DFT results

Crystal & Space group & Case & measured & Theory & Remark & Result \\
\hline
GdPd2P2 & I4/mmm & - & - & WC & - & maximum atom-resolved spin moment 6.883 μB \\
D022 VAl3 & I4/mmm & - & - & DFT (LDA) & - & C33 292.4 GPa; C44 114.8 GPa; ν_H 0.174; v_L (polycrystal) 8.493 km/s; transverse wave speed c_T in a polycrystalline solid 5.337 km/s; θ_D from the mean sound velocity 725.2 K \\
Co2PI & P-6m2 & in the Fe2PI lattice & - & PW91 & - & density of states N(E) averaged over approximately E_F ± 0.2 eV 1.400 states/eV per atom; Fermi-surface average of v_F 1.687 10⁵ m/s; spin polarisation near the Fermi level -62.77 %; maximum atom-resolved spin moment 0.822 μB \\
Pb2ZrTaO6 & P4/mmm & - & - & PW91 & - & calculated bandgap energy 0.0 eV \\
L10 FePt & P4/mmm & +1.5% biaxial strain in the (001) plane & FePt (P4/mmm): ordered moment 2.8 μB (for Fe, by neutron diffraction, on a bulk sample) & SCAN & - & density of states N(E) averaged over approximately E_F ± 0.2 eV 0.623 states/eV per atom; Fermi-surface average of v_F 5.234 10⁵ m/s; spin polarisation near the Fermi level -58.03 %; maximum atom-resolved spin moment 3.259 μB; energy difference ΔE with respect to the unstrained lattice 5.633 meV per atom; mean in-plane stress (negative in compression) 4.648 GPa \\
6H-SiC & P63mc & - & SiC (3C, F-43m): smallest direct gap 5.8 eV (X5v-X1c critical point transition, assigned with band calculation, reflectivity) & PBE0@PBE & - & calculated minimum vertical band gap 4.793 eV \\
HgIn2Te4 & Aem2 & - & - & revTPSS & doubtful: it includes the strain energy of another functional's geometry & E − E(I-4 ordering) 8.534 meV per atom \\
Ba2AlTaO6 & Fm-3m & - & - & DFT-PBE & doubtful & reciprocal of the direction-averaged inverse hole effective mass 1.273 m0 \\
AuAg3Sn4 & P2/m & - & - & RPBE & - & calculated bandgap energy 0.0 eV \\
W2Mn3Si & P6_3/mmc & spin-polarized, FM & - & AM05 & - & total magnetic moment per atom 0.6 Bohr magnetons per atom \\
Sn3Si5 & Pm & - & - & GFN1-xTB (tight binding) & - & volume per atom 26 Å3/atom \\
zinc-blende AlP & F-43m & on the lattice of GaP & - & PW91 & - & G_H 47.07 GPa; VRH-averaged elastic modulus E 117.4 GPa; C11 120.9 GPa; C12 55.51 GPa; C44 60.11 GPa \\
ordered Ge0.5Si0.5O2 & I4_1md & ε_biax = +1% in the (001) plane, all other strains zero & - & rigid-ion Morse (force field) & - & energy difference ΔE with respect to the unstrained lattice 3.168 meV per atom; mean in-plane stress (negative in compression) 5.506 GPa \\
2H-WSe2 & P6_3/mmc & - & volume 20.26 Å³/atom (diffraction) & optB88-vdW & - & volume per atom 22 Å3/atom \\
ordered AlP0.5As0.5 & Cm & in the Ga2PAs lattice & - & vdW-DF & doubtful & electron effective mass m* 0.34 m0 \\
NaInO2 & P4mm & in the CuInO2 lattice & NaInO2 (R-3m): optical gap 3.85 eV (from a Tauc plot, at an unstated temperature, by diffuse reflectance, on a powder) & PBEsol+D3 & - & calculated bandgap energy 0.0 eV \\
ScMnNi2P2 & Pmn2_1 & - & - & DFT-PBEsol & - & volume per atom 12 Å3/atom \\
MgZnAl4O8 & F-43m & - & - & DFT-PBEsol & doubtful & reciprocal of the direction-averaged inverse hole effective mass 1.070 m0 \\
TiSn2S4Se2 & - & 2D form & - & hybrid DFT (HSE06) & doubtful & CBM depth below vacuum 5.6 eV \\
Pt2NiCd & C2/m & biaxially strained by +1% in the (010) plane & - & DFT (LDA) & - & volume per atom 15 Å3/atom \\
Hf3Cr2Al3 & P6_3/mcm & - & - & MACE-MPA-0 (machine-learned potential) & - & C44 56.72 GPa; ν_H 0.298; v_L (polycrystal) 4.736 km/s; transverse wave speed c_T in a polycrystalline solid 2.539 km/s; θ_D from the mean sound velocity 328.9 K \\
clinopyroxene CaFeSi2O6 & - & -1.5% strain applied along the [001] axis & - & DFT-PBEsol & - & calculated bandgap energy 0.2 eV \\
ordered In0.5Ga0.5O & Cmmm & - & - & vdW-DF-cx & - & ΔH_f -1.3 eV/atom \\
orthorhombic Ca3NAs & - & biaxially strained by +1.5% in the (010) plane & - & PBE0@PBE & - & calculated minimum vertical band gap 2.608 eV \\
MgZnO2 & P-4m2 & +2% biaxial strain in the (001) plane, other dimensions held & MgZnO2 (alloy, P63mc): band gap 4.5 eV (film) & HSE06@PBE & - & calculated minimum vertical band gap 3.445 eV \\
Zn2AsBr & R3m & - & - & PBE+D3 & without LO-TO splitting & highest phonon wavenumber at q = 0 (without LO–TO splitting) 265 cm⁻¹ \\
GeSb2Te4 & - & 2D form & - & LDA (VWN) & - & calculated minimum vertical band gap 0.528 eV \\
Y3Pd4 & R-3 & 4 GPa & - & MEAM (force field) & - & volume per atom 20 Å3/atom \\
W2Mo2Se3Te5 & P3m1 & biaxially strained by -0.8% in the (0001) plane & - & GLLB-SC & - & reciprocal of the direction-averaged inverse hole effective mass 0.727 m0 \\
Pt3V4O13 & R3m & - & - & DFT (r2SCAN) & - & maximum atom-resolved spin moment 1.530 μB \\
Li2TaNbO6 & P4/mmm & - & - & DFT-PBE & - & reciprocal of the direction-averaged inverse hole effective mass 1.689 m0 \\
CuInHfTiO6 & R3 & - & - & DFT-PBE & - & theoretical density 6.855 g/cc; average nearest-neighbor distance 1.997 angstrom; a 5.312 angstrom; c lattice constant 14.89 angstrom; average distance from the In site to its 6 nearest neighbors 2.224 angstrom \\